Simulation summary

1. SnGeO4 [Cmmm], uniaxial strain ∥ [010]: +1.2%: rigid-ion Morse (force field) lowest optical phonon at the zone centre (negative if imaginary) 159.7 cm⁻¹
2. alpha-Fe2O3 [R-3c], no spin: vdW-DF-cx calculated band gap 0.00 eV [expt.: Fe2O3 (α, R-3c): band gap = 2.2 eV (pure)]
3. MoWN2 [P6_3/mmc]: DFT (PBE) (remark: without LO-TO splitting) highest zone-center phonon 554 cm-1
4. Zr2TiSe6 [Immm]: MACE-MPA-0 (machine-learned potential) (remark: without LO-TO splitting) highest zone-center phonon 186 cm-1
5. SnSiGe2 [P3m1]: RPBE calculated band gap 0.00 eV
6. In2Ag9Au [Cmmm]: PBE+D3(BJ) density of states within about 0.4 eV of the Fermi level 0.293 states/eV per atom
7. Ga6In2Te3Se5 [P3m1], at a pressure of 0.5 GPa: SevenNet-l3i5+D3(BJ) (machine-learned potential) volume 27.6 Å³/atom
8. HgPbS2 [R-3m]: MACE-MPA-0 (machine-learned potential) (remark: without LO-TO splitting) highest zone-center phonon 221 cm-1
9. RuFe3C4 [R3], -2.25% biaxial strain in the (11-20) plane, other dimensions held: GLLB-SC calculated smallest direct gap 0.649 eV
10. NaCdHBr2 [Pmmm], on the lattice of NaZnHBr2: HSE06@PBE calculated band gap 2.56 eV
11. Zn3Mg4O7 [R-3m], uniaxial strain ∥ [1-100]: -1.5%: DFT (r2SCAN) lattice constant c 51.50 Å, density 5.114 g/cm³, mean distance to the nearest neighbour 2.090 Å, shortest distance from Zn to its first shell of neighbours 2.109 Å, longest distance from Zn to its first shell of neighbours 2.148 Å, mean transverse strain 0.371 %
12. AlGa2ScS6 [R3]: GW (G₀W₀@PBE) calculated band gap 2.02 eV
13. CuPt-ordered InAlP2 [R3m]: DFT (PBEsol) density 3.711 g/cm³, mean distance to the nearest neighbour 2.408 Å
14. trigonal Te, biaxial ε∥ = +0.5%, (0001) plane: PET-MAD-S 1.6 (machine-learned potential) energy relative to the unstrained cell 0.095 meV/atom, mean in-plane stress, positive in tension 0.083 GPa
15. SnGe3Te4 [R-3m], biaxial ε∥ = +0.8%, (10-10) plane: DFT (PBE) calculated smallest direct gap 0.326 eV
16. Cr3InO4Cl4, isolated sheet, in-plane strain: -1.5%, biaxial: DFT (PBEsol) hole mass (harmonic mean over directions) 0.757 m_e, largest spin moment on one atom 2.835 μB, energy relative to the unstrained cell 5.261 meV/atom, mean in-plane stress, positive in tension -2.506 N/m
17. cubic Laves phase Pd2Sr [Fd-3m]: RPBE volume 21.5 Å³/atom [expt.: volume = 19.97 Å³/atom (diffraction)]
18. monoclinic RbH2PO4 [P21/c]: DFT (PBE) shear modulus (Hill average) 10.04 GPa, Young's modulus (Hill average) 26.15 GPa
19. In3GaTe4 [Cm]: PBE+D3 (remark: doubtful: it includes the strain energy of another functional's geometry) formation energy -0.35 eV/atom
20. ceria (CeO2) [Fm-3m], +4.5% uniaxial strain along [111], other dimensions held: DFT (PBE) lowest optical phonon at the zone centre (negative if imaginary) 211.4 cm⁻¹, mean electronic relative permittivity 8.124, long-wavelength refractive index (mean over directions) 2.850 [expt.: unstrained CeO2 (Fm-3m): electronic permittivity = 5.31 (single crystal, transmissivity and reflectivity); unstrained CeO2 (cubic, Fm-3m): refractive index = 2.2 (at 5000 nm)]
21. Pt3IrGe2Si2 [Pm], biaxial ε∥ = +3%, (001) plane: revPBE density of states within about 0.2 eV of the Fermi level 0.285 states/eV per atom
22. Ga4NP3 [P-4m2], +4.5% shear strain between [100] and [001]: DFT (PBE) calculated band gap 0.45 eV
23. Ta3TiC4 [Pmmm], -1.5% uniaxial strain along [010]: DFT (PBE) volume 10.9 Å³/atom
24. Ta2Ti [Fd-3m]: MACE-MPA-0 (machine-learned potential) lowest optical phonon at the zone centre (negative if imaginary) 40.69 cm⁻¹